Computed values

PBE run on trigonal AlGaSc2N4 (P3m1, No. 156) (remark: doubtful: it includes the strain energy of another functional's geometry) finished: formation enthalpy = -1.40 eV per atom
PBE run on monoclinic SnSi2 (Cm, No. 8) (remark: doubtful: it includes the strain energy of another functional's geometry) finished: formation enthalpy = 0.14 eV per atom
PBEsol run on ScTaFe (Fmmm) finished: formation enthalpy = -0.11 eV per atom
MACE-MPA-0 (machine-learned potential) run on monoclinic AlInGaN3 (C2/m, No. 12) finished: formation enthalpy = -0.26 eV per atom
MACE-MPA-0 (machine-learned potential) run on orthorhombic In4P3As (Amm2, No. 38) finished: formation enthalpy = -0.23 eV per atom
PBE+D3 run on In7Bi (P-6m2) (remark: doubtful: it includes the strain energy of another functional's geometry) finished: formation enthalpy = 0.01 eV per atom
MACE-MPA-0 (machine-learned potential) run on Sn2ZrHfSe8, two-dimensional crystal finished: formation enthalpy = -0.81 eV per atom
PET-MAD-S 1.6 (machine-learned potential) run on monoclinic B2NAs (C2/m, No. 12) (remark: doubtful: it relaxed to a cell whose proportions differ from the given one's by over 8%) finished: formation enthalpy = -0.08 eV per atom
PBEsol run on orthorhombic NbTiZr4Hf2O16 (Imm2, No. 44) finished: formation enthalpy = -3.35 eV per atom
PBE+D3(BJ) run on Al2GaB3N3P3 (P-62m) finished: formation enthalpy = -0.33 eV per atom
SevenNet-l3i5 (machine-learned potential) run on monoclinic LiGeTaO5 (C2/c, No. 15) finished: formation enthalpy = -2.32 eV per atom
PET-OMat-S (machine-learned potential) run on cubic MoTe2 (Pa-3, No. 205) finished: formation enthalpy = 0.13 eV per atom [measured: MoTe2 (P21/m): formation enthalpy = -84 kJ/mol (powder, 298.15 K, quoted from O'Hare and Hope)]